Simulation summary

tetragonal Al1 Cr8 [No. 139], under uniaxial strain of -0.5% in the [001] direction
functional: r2SCAN meta-GGA
volume per atom: 11.5 Å³/atom

GaAlSe2 [I4/mcm], +0.5% biaxial strain in the (001) plane
functional: HSE06 hybrid DFT
volume per atom: 23.9 Å³/atom

orthorhombic Cr3 Re1 Sn4 W4 [No. 38]
functional: GGA-PBEsol
volume per atom: 17.1 Å³/atom

tetragonal Cu1 N2 Na5 [No. 139], under 4 GPa pressure
functional: GGA-PBEsol
volume per atom: 20.6 Å³/atom

Sc2Pd6B [Fm-3m]
functional: DFT-LDA
volume per atom: 14.2 Å³/atom

rhombohedral ordered In0.25Ga0.75Sb0.75As0.25 [No. 160], under uniaxial strain of -2% in the [11-20] direction
functional: r2SCAN meta-GGA
volume per atom: 28.4 Å³/atom

monoclinic ordered Sc0.25Ga0.25Al0.5N [No. 8]
functional: HSE06 hybrid DFT
volume per atom: 11.6 Å³/atom

monoclinic As1 B4 Ga8 P1 Sb10 [No. 8]
functional: PET-OMAD-S (machine-learned potential)
volume per atom: 23.4 Å³/atom

trigonal Co2 Sb2 Zr1 [No. 164], under 3 GPa pressure
functional: AM05
volume per atom: 17.3 Å³/atom

Ti2WAl [P4/mmm]
functional: DFT-LDA
volume per atom: 15.3 Å³/atom

tetragonal O5 P1 Ru2 [No. 141]
functional: CHGNet 0.3.0 (machine-learned potential)
volume per atom: 11.6 Å³/atom

TiTa7 [P4/mmm]
functional: GGA-PBEsol
volume per atom: 17.5 Å³/atom

orthorhombic B1 Mo1 V1 [No. 63]
functional: PET-OMat-S (machine-learned potential)
volume per atom: 11.4 Å³/atom

tetragonal Mn1 Nb7 [No. 139]
functional: HSE06 hybrid DFT
volume per atom: 16.9 Å³/atom

tetragonal Ba1 O6 Pb1 Ta2 [No. 123]
functional: MACE-MPA-0 (machine-learned potential)
volume per atom: 14.0 Å³/atom

tetragonal Mn1 Pt1 [No. 123]
functional: HSE06 hybrid DFT
volume per atom: 15.2 Å³/atom
measured: volume 14.66 Å³/atom (diffraction)

tetragonal LaVO4, (001) in-plane biaxial strain of +0.75%
functional: HSE06 hybrid DFT
volume per atom: 15.3 Å³/atom
measured: unstrained LaVO4 (P21/c): volume 13.91 Å³/atom (diffraction)

tetragonal Al1 Ir7 [No. 139]
functional: HSE06 hybrid DFT
volume per atom: 14.0 Å³/atom

rhombohedral Ir1 Lu3 O1 [No. 167]
functional: SevenNet-0 (machine-learned potential)
volume per atom: 18.5 Å³/atom

tetragonal Nb1 W8 [No. 139]
functional: GFN1-xTB (tight binding)
volume per atom: 16.8 Å³/atom

orthorhombic Hf2 N1 Pd1 [No. 63], under uniaxial strain of +3% in the [100] direction
functional: HSE06 hybrid DFT
volume per atom: 15.2 Å³/atom

In2Al2NP3 [Pmm2]
functional: MS1
volume per atom: 20.1 Å³/atom

hexagonal Li1 Mo1 O4 Rb1 [No. 173]
functional: r2SCAN meta-GGA
volume per atom: 17.9 Å³/atom

tetragonal Co2 Pt5 Zr1 [No. 139], AFM, alternating (100) planes
functional: GGA-PBEsol
volume per atom: 14.5 Å³/atom